DFT results

DFT (r2SCAN) predicts that TiRuNiSi3 (space group R3m, no. 160) has a V/N of 15 Å^3/atom.
EAM (force field) predicts that Co7Pt (space group Fm-3m) (+3% biaxial strain in the (001) plane) has a V/N of 12 Å^3/atom.
PET-OMat-S (machine-learned potential) gives Nb8V (space group I4/mmm) a V/N of 18 Å^3/atom.
hybrid DFT (HSE06) gives KRuO3 (space group P21/c, no. 14) a V/N of 20 Å^3/atom.
As measured, C17H13F3O5S (P-1) at ambient pressure has a volume of 10.85 Å³/atom (273 K, diffraction). rVV10 gives C17H13F3O5S (space group P-1, no. 2) (2 GPa) a V/N of 9 Å^3/atom.
DFT (PBEsol) predicts that PdCo2Sn4 (space group C2/m, no. 12) ((100) plane strained biaxially by -0.8%) has a V/N of 18 Å^3/atom.
MACE-MPA-0 (machine-learned potential) predicts that NaLaTi2O6 (space group P4/mmm, no. 123) (uniaxial [110] strain of -0.8%) has a V/N of 12 Å^3/atom.
rev-vdW-DF2 gives PNO2Br6 (space group C2/m, no. 12) a V/N of 25 Å^3/atom.
SevenNet-0 (machine-learned potential) gives MnFeIr2Co2In2 (space group I222, no. 23) a V/N of 15 Å^3/atom.
EAM (force field) gives CoNiCu (space group P4/nmm, no. 129) a V/N of 11 Å^3/atom.
DFT (r2SCAN) gives Cd6SSeTe4 (space group P3m1) a V/N of 33 Å^3/atom.
HSE06+D3 gives Zr2TiPtS8 (space group P2/m, no. 10) (uniaxial [010] strain of +1.2%) a V/N of 21 Å^3/atom.
DFT (PBEsol) predicts that La4WAs2Te (space group P2/m, no. 10) has a V/N of 29 Å^3/atom.
As measured, Pd3Sn (Pm-3m) has a volume of 15.71 Å³/atom (diffraction). DFT (r2SCAN) predicts that L12 Pd3Sn (space group Pm-3m) has a V/N of 16 Å^3/atom.
MS-B86bl predicts that Ag3Ni (space group P4/mmm, no. 123) has a V/N of 15 Å^3/atom.
In the lab, CO2 (Pa-3) shows a volume of 14.82 Å³/atom (150 K, diffraction). SevenNet-l3i5 (machine-learned potential) predicts that CO2 (space group P42/mnm) has a V/N of 10 Å^3/atom.
DFT (r2SCAN) predicts that FeCo15Ni4 (space group P4/mmm, no. 123) (2.5 GPa) has a V/N of 11 Å^3/atom.
In the lab, unstrained ZnS (8-layer polytype, P63mc) shows a volume of 19.71 Å³/atom (diffraction). vdW-DF predicts that 6H-ZnS (space group P63mc) (-2% biaxial strain in the (10-10) plane) has a V/N of 21 Å^3/atom.
rev-vdW-DF2 gives In7GaSe4S4 (space group P3m1) (+3% biaxial strain in the (0001) plane) a V/N of 29 Å^3/atom.
DFT (LDA) gives fcc Ar (space group Fm-3m, no. 225) (2 GPa) a V/N of 26 Å^3/atom.
GFN1-xTB (tight binding) predicts that Ga2Al3BAs6 (space group Cm, no. 8) ((010) plane strained biaxially by +2.4%) has a V/N of 22 Å^3/atom.
r2SCAN+rVV10 predicts that C24H10F24N10Co2 (space group P-1, no. 2) has a V/N of 11 Å^3/atom.
In the lab, unstrained TiSe (Pnma) shows a volume of 17.56 Å³/atom (diffraction). DFT (r2SCAN) predicts that TiSe (space group Pnma) (-2.4% biaxial strain in the (001) plane) has a V/N of 17 Å^3/atom.
r2SCAN+D3(BJ) predicts that W2S3Se (space group Cm, no. 8) ((100) plane strained biaxially by +2.4%) has a V/N of 19 Å^3/atom.
When BaTiO3 (Amm2) is measured, the volume is 12.87 Å³/atom (diffraction). r2SCAN+D3(BJ)-ATM gives BaTiO3 (space group Amm2, no. 38) a V/N of 13 Å^3/atom.
In experiments on FeSn (P6/mmm), the volume is 18.15 Å³/atom (diffraction). MACE-MPA-0 (machine-learned potential) gives FeSn (space group P6/mmm, no. 191) a V/N of 18 Å^3/atom.
DFT (PBEsol) predicts that AgAuB2S4 (space group I-4, no. 82) has a V/N of 16 Å^3/atom.
SevenNet-l3i5 (machine-learned potential) gives VSi2C3 (space group Cmc21, no. 36) (Cmc21-type order, 33% pairs of dissimilar atoms) a V/N of 11 Å^3/atom.
DFT (PBEsol) predicts that Cu3InSb2 (space group Cmcm, no. 63) has a V/N of 19 Å^3/atom.
Measurements on LaAs (Fm-3m) find a volume of 28.72 Å³/atom (diffraction). DFT (PBEsol) gives LaAs (space group Pm-3m) a V/N of 25 Å^3/atom.
DFT (PBEsol) predicts that Pt7Ge (space group Fm-3m, no. 225) (uniaxial [110] strain of -1%) has a V/N of 15 Å^3/atom.
DFT (PBEsol) gives W2MoCo3 (space group Pmm2, no. 25) ((010) plane strained biaxially by +2.4%) a V/N of 13 Å^3/atom.